Compound & Symmetry & Case & Method & Remark & Result & experimental value \\
\hline
InAl2P2N & P3m1 & - & PBEsol & - & enthalpy of formation -0.27 eV atom⁻¹ & - \\
TiHfSi$_{2}$ & Pmn2$_{1}$, No. 31 & uniaxially strained by +1% along [100] & PBEsol & - & length of lattice vector a 3.724 Å; lattice parameter b 6.612 Å; unit-cell edge length c 5.092 Å; mass density 7.484 g/cm^3; mean NN distance 2.521 Å; min. Hf–1NN distance 2.655 Å & - \\
KScTi2O6 & Amm2 & - & WC & - & calculated band gap 2.40 eV & - \\
Ti$_{8}$CN$_{3}$ & C222, No. 21 & (001)-plane biaxial strain: +3.6% & GFN1-xTB (tight binding) & - & average volume per atom 12.8 Å3/atom & - \\
CSn$_{3}$O$_{8}$ & R3m, No. 160 & in the unit cell of CTi$_{3}$O$_{8}$ & PBEsol & - & effective mass of electrons 0.49 m_e & - \\
Heusler InMnNi$_{2}$ & - & - & PBEsol & - & length of lattice vector a 5.959 Å; mass density 9.013 g/cm^3; mean NN distance 2.580 Å & a = 6.071 Å (L2_1, X-ray diffraction) \\
GaSc3N4 & Pmmm & - & PBEsol & without LO-TO splitting & top zone-centre optical mode 647 1/cm & - \\
In$_{7}$Cu$_{2}$Ag$_{2}$Au & P2, No. 3 & (001)-plane biaxial strain: -3% & r2SCAN & - & average DOS within approximately ±0.4 eV of the Fermi level 0.331 states/eV per atom; mean in-plane stress (negative in compression) -2.695 GPa & - \\
Hf$_{3}$SSe$_{5}$ & R3, No. 146 & (0001)-plane biaxial strain: -0.5% & optB88-vdW & - & calculated minimum direct band gap 1.320 eV & - \\
MnCdS$_{2}$ & R-3m, No. 166 & - & PBE & - & magnetization M 0.00 μ_B/atom & - \\
rock-salt VC & Fm-3m & - & LDA & - & length of lattice vector a 4.093 Å; mass density 6.099 g/cm^3; mean NN distance 2.046 Å & a = 4.182 Å (NaCl type), density 5.77 g/cm³ (face-centred cubic) \\
PbSnSeTe & P2$_{1}$/m, No. 11 & (100)-plane biaxial strain: +1.2% & PBEsol & doubtful & E(ε) − E(0) 2.289 meV/atom & - \\
SbB$_{3}$N$_{4}$ & Pmm2, No. 25 & - & rev-vdW-DF2 & - & mass density 3.271 g/cm^3; mean NN distance 1.486 Å; length of lattice vector a 2.641 Å; lattice parameter b 6.529 Å; unit-cell edge length c 6.190 Å; mean distance between the antimony site and the 3 closest atoms 2.254 Å & - \\
MnFePtNi & Pmmm & - & LDA & - & average DOS within approximately ±0.2 eV of the Fermi level 1.362 states/eV per atom; Fermi-surface average of v$_{F}$ 2.358 10⁵ m/s; spin polarisation near the Fermi level 26.01 %; maximum site-projected spin moment 2.073 μB & - \\
NdNaS$_{2}$ & R-3m, No. 166 & under biaxial strain of +1% in the (0001) plane, other dimensions fixed & PBE & - & magnetization M 0.75 μ_B/atom & - \\
NiCoSi$_{4}$ & P4/mmm, No. 123 & (001)-plane biaxial strain: +0.5% & SevenNet-0 (machine-learned potential) & - & E(ε) − E(0) 0.133 meV/atom; mean in-plane stress (negative in compression) 0.343 GPa & - \\
AlGaSc$_{2}$O$_{6}$ & R3, No. 146 & - & r2SCAN & - & orientationally averaged effective hole mass (harmonic average) 1.613 m_e & - \\
wurtzite GaN & P63mc & - & GFN1-xTB (tight binding) & - & bulk modulus B 98 GPa & bulk modulus 195 GPa (wurtzite) \\
Al$_{2}$CoMo & P4/mmm, No. 123 & - & MACE-MPA-0 (machine-learned potential) & - & average volume per atom 13.3 Å3/atom & - \\
ferroelectric orthorhombic hafnium oxide & - & (001)-plane biaxial strain: +1% & PBEsol & - & maximum first-shell O–neighbour separation r$_{max}$ 2.242 Å; lattice strain perpendicular to the (001) planes -0.628 % & - \\
CdFe$_{5}$O$_{8}$ & I-4m2, No. 119 & - & PBE+U & - & maximum site-projected spin moment 4.300 μB & - \\
ZnCdS$_{2}$ & Ima2, No. 46 & under biaxial strain of -4.5% in the (100) plane, other dimensions fixed & PET-OMat-S+D3(BJ) (machine-learned potential) & - & E(ε) − E(0) 46.08 meV/atom; mean in-plane stress (negative in compression) -7.990 GPa & - \\
SnAlAu$_{5}$Ag & R3m, No. 160 & - & PBE+D3(BJ) & - & calculated band gap 0.00 eV & - \\
rhombohedral bismuth ferrite & R3c, No. 161 & - & PBE & - & average volume per atom 12.8 Å3/atom & volume 12.46 Å³/atom (298 K, diffraction) \\